rev-vdW-DF2 predicts that WMoSe4 (P-3m1) (at 3 GPa) has a volume per atom of 19.4 Å3/atom.
PET-OMat-S+D3(BJ) (machine-learned potential) gives ordered Ge0.5Si2.5N4 (Pm, monoclinic) a volume per atom of 10.8 Å3/atom.
DFT-PBEsol predicts that ordered Si0.5Sn0.5 (Imm2, orthorhombic) has a volume per atom of 26.7 Å3/atom.
DFT-PBEsol gives rock salt chromium mononitride (Fm-3m, cubic) (remark: not the ground state) a volume per atom of 8.4 Å3/atom. Experiment gives it a volume of 8.92 Å³/atom (diffraction).
DFT-PBEsol predicts that Sr3Nb2S7 (C2/m) has a volume per atom of 23.0 Å3/atom.
DFT (LDA) gives lonsdaleite (carbon) (P63/mmc, hexagonal) a volume per atom of 5.5 Å3/atom. As measured, it has a volume of 5.56 Å³/atom (diffraction).
DFT-PBE gives ScPb2TaO6 (Pmm2, orthorhombic) (-1% [100] uniaxial strain) a volume per atom of 14.2 Å3/atom.
DFT (r2SCAN) gives cubic titanium dihydride a volume per atom of 7.1 Å3/atom. Measurements on TiH2 (Fm-3m) find a volume of 7.25 Å³/atom (diffraction).
DFT (r2SCAN) gives h-YFO (P63/mmc, hexagonal) ((0001) biaxial strain, ε = +1.5%) (remark: not the ground state) a volume per atom of 12.8 Å3/atom. In experiments on unstrained YFeO3 (Pnma), the volume is 11.19 Å³/atom (diffraction).
PET-MAD-S 1.6 (machine-learned potential) gives Cs2PNO6 (Pm, monoclinic) (remark: doubtful: it relaxed to a cell whose proportions differ from the given one's by over 8%) a volume per atom of 21.6 Å3/atom.
DFT (r2SCAN) gives InGa2PAs2 (P3m1) (+3% uniaxial strain along [11-20]) a volume per atom of 24.1 Å3/atom.
RPBE gives ordered In0.75Ga0.25P (R3m, rhombohedral) (+2% [0001] uniaxial strain) a volume per atom of 26.4 Å3/atom.
DFT (LDA) gives zinc-blende InSb (F-43m) (+3% biaxial strain in the (001) plane) a volume per atom of 34.5 Å3/atom. In experiments on unstrained InSb (F-43m), the volume is 34.12 Å³/atom (diffraction).
DFT-PBEsol gives ordered Cd0.5Hg0.5Se (P-4m2, tetragonal) ((001) biaxial strain, ε = -1%) a volume per atom of 28.5 Å3/atom.
PET-OMAD-S (machine-learned potential) predicts that RbCdSb (P4/nmm, tetragonal) has a volume per atom of 33.0 Å3/atom.
MACE-MPA-0 (machine-learned potential) gives Au3Cu3Sn5In (P3m1) a volume per atom of 21.6 Å3/atom.